Calculated properties

We ran DFT-PBEsol on HgZnTe2 (#115) and found that its G_VRH is 16.77 GPa, its Young's modulus (Voigt–Reuss–Hill average) is 44.81 GPa, its alloy formation enthalpy from the F-43m parent compounds HgTe and ZnTe is 12.77 meV/atom, its Poisson's ratio (Hill) is 0.336, its longitudinal acoustic velocity (polycrystalline average) is 3.129 km s⁻¹ and its transverse acoustic velocity vT in polycrystalline form is 1.554 km s⁻¹. When Co4Ni2PtCu5 (Pmm2) is calculated with PET-OMat-S (machine-learned potential), the G_VRH is 61.84 GPa, the Young's modulus (Voigt–Reuss–Hill average) is 166.2 GPa, the maximum zone-centre phonon frequency ω_max of the modelled cell is 271.0 cm⁻¹, the alloy formation enthalpy from the Pmm2 parent compounds Co4Ni3Cu5 and Co4Pt3Cu5 is -2.946 meV/atom, the Poisson's ratio (Hill) is 0.344 and the longitudinal acoustic velocity (polycrystalline average) is 5.043 km s⁻¹. We ran PET-OMAD-S (machine-learned potential) on Li3Sr (#225) and found that its G_VRH is 1.14 GPa, its Young's modulus (Voigt–Reuss–Hill average) is 3.32 GPa, its maximum zone-centre phonon frequency ω_max of the modelled cell is 250.8 cm⁻¹, its Poisson's ratio (Hill) is 0.456, its longitudinal acoustic velocity (polycrystalline average) is 3.011 km s⁻¹ and its transverse acoustic velocity vT in polycrystalline form is 0.859 km s⁻¹. When BaSrHfTiO6 (Pmmm) is calculated with DFT-PBE, the G_VRH is 100.9 GPa, the Young's modulus (Voigt–Reuss–Hill average) is 250.8 GPa, the maximum zone-centre phonon frequency ω_max of the modelled cell is 761.5 cm⁻¹, the Poisson's ratio (Hill) is 0.243, the longitudinal acoustic velocity (polycrystalline average) is 6.655 km s⁻¹ and the transverse acoustic velocity vT in polycrystalline form is 3.876 km s⁻¹. We ran PET-OMat-S (machine-learned potential) on Al2Ga4As5N (#6) and found that its G_VRH is 40.85 GPa, its Young's modulus (Voigt–Reuss–Hill average) is 102.4 GPa, its maximum zone-centre phonon frequency ω_max of the modelled cell is 595.3 cm⁻¹, its alloy formation enthalpy from the Pm parent compounds Ga2AlN3 and Ga2AlAs3 is 108.4 meV/atom, its Poisson's ratio (Hill) is 0.253 and its empirically estimated Vickers hardness is 6.168 GPa. We ran PET-OMAD-S (machine-learned potential) on InScN2 (#156) and found that its G_VRH is 46.85 GPa, its Young's modulus (Voigt–Reuss–Hill average) is 126.4 GPa, its elastic modulus C11 is 219.1 GPa, its elastic modulus C12 is 120.9 GPa, its elastic modulus C13 is 101.5 GPa and its elastic modulus C33 is 180.6 GPa. When LaYRe4Si2C2 (Amm2) is calculated with PET-OMat-S (machine-learned potential), the G_VRH is 68.35 GPa, the Young's modulus (Voigt–Reuss–Hill average) is 183.9 GPa, the maximum zone-centre phonon frequency ω_max of the modelled cell is 814.8 cm⁻¹, the Poisson's ratio (Hill) is 0.345, the longitudinal acoustic velocity (polycrystalline average) is 5.166 km s⁻¹ and the transverse acoustic velocity vT in polycrystalline form is 2.512 km s⁻¹. We ran SevenNet-0 (machine-learned potential) on Cu3CdTh8 (#89) and found that its G_VRH is 14.67 GPa, its Young's modulus (Voigt–Reuss–Hill average) is 41.35 GPa, its maximum zone-centre phonon frequency ω_max of the modelled cell is 160.7 cm⁻¹, its alloy formation enthalpy from the I4/mcm parent compounds Th2Cu and Th2Cd is 16.61 meV/atom, its Poisson's ratio (Hill) is 0.409 and its longitudinal acoustic velocity (polycrystalline average) is 2.919 km s⁻¹. We ran PET-MAD-S 1.6 (machine-learned potential) on In2Sc4AlYN8 (#12) and found that its G_VRH is 121.0 GPa, its Young's modulus (Voigt–Reuss–Hill average) is 300.8 GPa, its maximum zone-centre phonon frequency ω_max of the modelled cell is 681.8 cm⁻¹, its alloy formation enthalpy from the P2/m parent compounds YSc2InN4 and AlSc2InN4 is 30.43 meV/atom, its Poisson's ratio (Hill) is 0.243 and its longitudinal acoustic velocity (polycrystalline average) is 7.957 km s⁻¹. When Sb4Se3S3 (#10) is calculated with PBE+D3(BJ), the G_VRH is 25.44 GPa, the Young's modulus (Voigt–Reuss–Hill average) is 62.63 GPa, the maximum zone-centre phonon frequency ω_max of the modelled cell is 262.4 cm⁻¹ and the Poisson's ratio (Hill) is 0.231. We ran DFT-PBEsol on HfGeO4 (hafnium germanate) (#13) and found that its G_VRH is 56.75 GPa, its Young's modulus (Voigt–Reuss–Hill average) is 154.3 GPa, its maximum zone-centre phonon frequency ω_max of the modelled cell is 840.1 cm⁻¹, its Poisson's ratio (Hill) is 0.360, its longitudinal acoustic velocity (polycrystalline average) is 5.997 km s⁻¹ and its transverse acoustic velocity vT in polycrystalline form is 2.807 km s⁻¹. When GaInN2 (#31) is calculated with DFT (LDA), the G_VRH is 78.59 GPa, the Young's modulus (Voigt–Reuss–Hill average) is 204.0 GPa, the Poisson's ratio (Hill) is 0.298, the empirically estimated Vickers hardness is 11.87 GPa, the longitudinal acoustic velocity (polycrystalline average) is 6.336 km s⁻¹ and the transverse acoustic velocity vT in polycrystalline form is 3.398 km s⁻¹. When Sc2GaInO6 (#8) is calculated with MACE-MPA-0+D3(BJ) (machine-learned potential), the G_VRH is 44.67 GPa, the Young's modulus (Voigt–Reuss–Hill average) is 119.4 GPa, the maximum zone-centre phonon frequency ω_max of the modelled cell is 685.8 cm⁻¹, the Poisson's ratio (Hill) is 0.336, the longitudinal acoustic velocity (polycrystalline average) is 6.135 km s⁻¹ and the transverse acoustic velocity vT in polycrystalline form is 3.047 km s⁻¹. When SnAlLi2Sr2 (#186) is calculated with SevenNet-l3i5 (machine-learned potential), the G_VRH is 13.44 GPa, the Young's modulus (Voigt–Reuss–Hill average) is 34.15 GPa, the maximum zone-centre phonon frequency ω_max of the modelled cell is 284.2 cm⁻¹, the alloy formation enthalpy from the P63/mmc parent compounds SrLiSn and SrLiAl is -2.219 meV/atom, the Poisson's ratio (Hill) is 0.270 and the longitudinal acoustic velocity (polycrystalline average) is 3.613 km s⁻¹. When ZnTiO3 (C2/m) is calculated with MACE-MPA-0+D3(BJ) (machine-learned potential), the G_VRH is 69.80 GPa, the Young's modulus (Voigt–Reuss–Hill average) is 176.2 GPa and the maximum zone-centre phonon frequency ω_max of the modelled cell is 747.1 cm⁻¹. We ran DFT-PBEsol on In3GaP4 (Pm) and found that its G_VRH is 35.30 GPa, its Young's modulus (Voigt–Reuss–Hill average) is 90.66 GPa, its Poisson's ratio (Hill) is 0.284, its empirically estimated Vickers hardness is 5.330 GPa, its longitudinal acoustic velocity (polycrystalline average) is 5.014 km s⁻¹ and its transverse acoustic velocity vT in polycrystalline form is 2.753 km s⁻¹. We ran MACE-MPA-0 (machine-learned potential) on Al3InO6 (#146) and found that its G_VRH is 109.0 GPa, its Young's modulus (Voigt–Reuss–Hill average) is 277.2 GPa, its elastic modulus C11 is 382.7 GPa, its elastic modulus C12 is 153.5 GPa, its elastic modulus C13 is 105.4 GPa and its elastic modulus C33 is 338.7 GPa. When Pt2Pd2SiGe3 (#107) is calculated with PET-OMAD-S (machine-learned potential), the G_VRH is 42.13 GPa, the Young's modulus (Voigt–Reuss–Hill average) is 115.8 GPa, the elastic modulus C11 is 240.4 GPa, the elastic modulus C12 is 70.15 GPa, the elastic modulus C13 is 119.7 GPa and the elastic modulus C33 is 312.1 GPa. We ran PET-OMat-S (machine-learned potential) on NiPtW (#44) and found that its G_VRH is 108.3 GPa, its Young's modulus (Voigt–Reuss–Hill average) is 286.5 GPa, its Poisson's ratio (Hill) is 0.323, its longitudinal acoustic velocity (polycrystalline average) is 4.892 km s⁻¹, its transverse acoustic velocity vT in polycrystalline form is 2.504 km s⁻¹ and its θD from elastic constants is 346.3 K. When MoO3 (molybdenum trioxide) (#63) is calculated with PET-OMAD-S (machine-learned potential), the G_VRH is 48.12 GPa, the Young's modulus (Voigt–Reuss–Hill average) is 125.9 GPa, the Poisson's ratio (Hill) is 0.308, the longitudinal acoustic velocity (polycrystalline average) is 6.404 km s⁻¹, the transverse acoustic velocity vT in polycrystalline form is 3.370 km s⁻¹ and the θD from elastic constants is 464.4 K. When MoO3 (Pnma) is measured, the Debye temperature is 340 K (calorimetric, specific heat). When Ge2Si2C (#160) is calculated with PET-MAD-S 1.6 (machine-learned potential), the G_VRH is 58.36 GPa, the Young's modulus (Voigt–Reuss–Hill average) is 145.9 GPa, the elastic modulus C11 is 166.4 GPa, the elastic modulus C12 is 49.00 GPa, the elastic modulus C13 is 57.45 GPa and the elastic modulus C33 is 228.2 GPa. When SnSi3Ge4 (#215) is calculated with DFT-PBEsol, the G_VRH is 47.52 GPa, the Young's modulus (Voigt–Reuss–Hill average) is 117.1 GPa, the alloy formation enthalpy from the F-43m parent compounds SiGe and SnGe is 34.21 meV/atom, the Poisson's ratio (Hill) is 0.232, the empirically estimated Vickers hardness is 7.175 GPa and the longitudinal acoustic velocity (polycrystalline average) is 5.531 km s⁻¹. We ran PET-OMat-S (machine-learned potential) on NiPt2Co (#47) and found that its G_VRH is 94.02 GPa, its Young's modulus (Voigt–Reuss–Hill average) is 242.0 GPa, its Poisson's ratio (Hill) is 0.287, its longitudinal acoustic velocity (polycrystalline average) is 4.469 km s⁻¹, its transverse acoustic velocity vT in polycrystalline form is 2.442 km s⁻¹ and its θD from elastic constants is 341.6 K. We ran DFT-PBEsol on Cd2As3P (#5) and found that its G_VRH is 22.18 GPa, its Young's modulus (Voigt–Reuss–Hill average) is 57.38 GPa, its maximum zone-centre phonon frequency ω_max of the modelled cell is 361.0 cm⁻¹, its alloy formation enthalpy from the I4122 parent compounds CdAs2 and CdP2 is 9.918 meV/atom, its Poisson's ratio (Hill) is 0.294 and its longitudinal acoustic velocity (polycrystalline average) is 3.684 km s⁻¹. When Mo2WSi6 (#21) is calculated with PET-OMAD-S (machine-learned potential), the G_VRH is 134.3 GPa, the Young's modulus (Voigt–Reuss–Hill average) is 331.0 GPa, the Poisson's ratio (Hill) is 0.233, the longitudinal acoustic velocity (polycrystalline average) is 7.129 km s⁻¹, the transverse acoustic velocity vT in polycrystalline form is 4.209 km s⁻¹ and the θD from elastic constants is 586.8 K. We ran PET-OMat-S (machine-learned potential) on Ta2W4CN5 (Cm) and found that its G_VRH is 186.1 GPa, its Young's modulus (Voigt–Reuss–Hill average) is 475.5 GPa, its maximum zone-centre phonon frequency ω_max of the modelled cell is 663.3 cm⁻¹, its alloy formation enthalpy from the Amm2 parent compounds TaW2N3 and TaW2C3 is -19.95 meV/atom, its Poisson's ratio (Hill) is 0.278 and its longitudinal acoustic velocity (polycrystalline average) is 6.271 km s⁻¹. When Ga2Al4SbPAs4 (C222) is calculated with MACE-MPA-0 (machine-learned potential), the G_VRH is 34.92 GPa, the Young's modulus (Voigt–Reuss–Hill average) is 90.31 GPa, the maximum zone-centre phonon frequency ω_max of the modelled cell is 383.7 cm⁻¹, the Poisson's ratio (Hill) is 0.293, the empirically estimated Vickers hardness is 5.273 GPa and the longitudinal acoustic velocity (polycrystalline average) is 5.422 km s⁻¹. When TaSbO5 (#9) is calculated with MACE-MPA-0 (machine-learned potential), the G_VRH is 79.87 GPa, the Young's modulus (Voigt–Reuss–Hill average) is 197.4 GPa, the maximum zone-centre phonon frequency ω_max of the modelled cell is 907.4 cm⁻¹, the Poisson's ratio (Hill) is 0.236, the longitudinal acoustic velocity (polycrystalline average) is 5.576 km s⁻¹ and the transverse acoustic velocity vT in polycrystalline form is 3.279 km s⁻¹. We ran MACE-MPA-0 (machine-learned potential) on MoWN2 (#156) and found that its G_VRH is 51.91 GPa, its Young's modulus (Voigt–Reuss–Hill average) is 143.5 GPa, its elastic modulus C11 is 287.9 GPa, its elastic modulus C12 is 201.1 GPa, its elastic modulus C13 is 127.2 GPa and its elastic modulus C33 is 338.8 GPa. When PtIrSi2 (#31) is calculated with PET-OMat-S (machine-learned potential), the G_VRH is 95.82 GPa and the Young's modulus (Voigt–Reuss–Hill average) is 248.3 GPa. When Zn2GaAl2InO8 (C2/m) is calculated with MACE-MPA-0+D3(BJ) (machine-learned potential), the G_VRH is 78.68 GPa, the Young's modulus (Voigt–Reuss–Hill average) is 205.2 GPa, the maximum zone-centre phonon frequency ω_max of the modelled cell is 661.2 cm⁻¹, the alloy formation enthalpy from the R-3m parent compounds Zn2GaAl3O8 and Zn2GaIn3O8 is 34.13 meV/atom, the Poisson's ratio (Hill) is 0.304 and the longitudinal acoustic velocity (polycrystalline average) is 7.122 km s⁻¹. We ran SevenNet-0 (machine-learned potential) on Ti4HfN5 (#71) and found that its G_VRH is 126.6 GPa, its Young's modulus (Voigt–Reuss–Hill average) is 330.9 GPa, its Poisson's ratio (Hill) is 0.307, its longitudinal acoustic velocity (polycrystalline average) is 7.923 km s⁻¹, its transverse acoustic velocity vT in polycrystalline form is 4.180 km s⁻¹ and its θD from elastic constants is 643.9 K. When Ti0.8Hf0.2N (alloy, Fm-3m) is measured, the Young's modulus is 447 GPa (film, Berkovich nanoindentation).